Computed values

formula	space group	system	method	remark	result	observed
TiRuCoGa	F-43m	-	HSE06	-	polycrystalline longitudinal elastic wave velocity v_l 6.770 km s⁻¹; S-wave velocity of the polycrystalline material 3.919 km s⁻¹; Debye temperature from elastic constants 552.5 K	-
MgNi2Al	P4/mmm, tetragonal	-	PBEsol	-	Debye temperature from elastic constants 443.8 K	-
VRe	Pm-3m, cubic	-	HSE06	-	calculated band gap 0.00 eV	-
Y3AgZn3Si2	P-62m, hexagonal	-	HSE06	-	calculated band gap 0.00 eV	-
TaNb2Cr2Mo	Cmmm	-	CHGNet 0.3.0 (machine-learned potential)	-	lowest zone-centre optic mode frequency (negative when imaginary) 37.25 cm-1	-
InB4PSbAs3	P1	-	r2SCAN	-	average electronic part of the relative permittivity 11.92; n_avg (long-wavelength limit, mean over directions) 3.453	-
Al3NP2	P-4m2	+3% uniaxial strain along [001], other dimensions held	LDA	-	calculated E_g^dir 0.212 eV	-
PtAlPb	F-43m, cubic	-	OFR2	-	mean atomic volume 20.9 A^3/atom	-
W2GaC	R3m	-	LDA	doubtful: it includes the strain energy of another functional's geometry	E_f 0.03 eV/atom	-
InGa6Sb5As2	R3m	-	optB86b-vdW	-	average DOS within approximately ±0.4 eV of the Fermi level 0.054 states/eV per atom	-
Cr4IrRh3	I4/mmm	-	MS-PBEl	doubtful: the cell and its end members may not have kept one structure	enthalpy of mixing ΔH_mix from the P4/mmm end members CrRh and CrIr -4.726 meV/atom	-
orthorhombic nickel germanide	Pnma, orthorhombic	-3% uniaxial strain along [010]	r2SCAN	-	mean atomic volume 13.2 A^3/atom	unstrained NiGe (Pnma): volume = 13.40 Å³/atom (diffraction)
Al5N3O3	Pmm2	-	HSE06	-	Debye temperature from elastic constants 717.1 K	-
Sc3In3BN7	R3m, rhombohedral	-	r2SCAN	-	mass per unit volume 6.281 g/cm³; ⟨d_NN⟩ 2.208 Å; lattice parameter along the a axis 3.159 Å; unit-cell edge length c 53.98 Å; average distance from the B site to its 6 nearest neighbors 2.055 Å	-
CdNbPt2	P4/mmm, tetragonal	-	PET-OMAD-S (machine-learned potential)	-	Hill-averaged shear modulus G_H 60.67 GPa; VRH-averaged elastic modulus E 162.0 GPa; elastic stiffness c11 244.8 GPa; elastic stiffness c12 103.8 GPa; elastic stiffness c13 137.7 GPa; elastic stiffness c33 227.4 GPa	-
strontium carbonate	R3m, rhombohedral	-	PBEsol	-	harmonic mean of the directional hole effective masses 1.780 m_0; Hill-averaged shear modulus G_H 31.76 GPa; VRH-averaged elastic modulus E 80.17 GPa; elastic stiffness c11 152.6 GPa; elastic stiffness c12 47.02 GPa	SrCO3 (strontianite (aragonite type), Pnma): shear modulus = 32 GPa (single crystal, 298 K, aggregate from single-crystal stiffnesses, Brillouin spectroscopy)
RbLiGeF6	P312, trigonal	on the lattice of CsLiGeF6	r²SCAN+D3(BJ)-ATM	-	static dielectric constant 5.9	-
LaIrAsO	P4/nmm, tetragonal	-	MACE-MPA-0 (machine-learned potential)	-	mean atomic volume 18.0 A^3/atom	-
Pt2Te	P63/mmc, hexagonal	+3% uniaxial strain along [1-100]	vdW-DF-cx	-	average DOS within approximately ±0.2 eV of the Fermi level 0.505 states/eV per atom	-
ordered In0.25Al0.75P	Amm2, orthorhombic	-	LDA	-	mean atomic volume 21.1 A^3/atom	-
Y3Sc2InN6	C2/m, monoclinic	-	MACE-MPA-0 (machine-learned potential)	-	bulk modulus K 169 GPa	-
Ag4Zn2Al	Cmmm, orthorhombic	-	OFR2	doubtful	average DOS within approximately ±0.2 eV of the Fermi level 0.336 states/eV per atom	-
NiCu2	I4/mmm, tetragonal	-	r2SCAN	-	average DOS within approximately ±0.2 eV of the Fermi level 0.596 states/eV per atom; mean magnitude of the group velocity on the Fermi surface 4.969 10⁵ m/s	-
zinc tungstate	P2/c, monoclinic	-	PET-OMAD-S (machine-learned potential)	-	lowest zone-centre optic mode frequency (negative when imaginary) 87.58 cm-1	-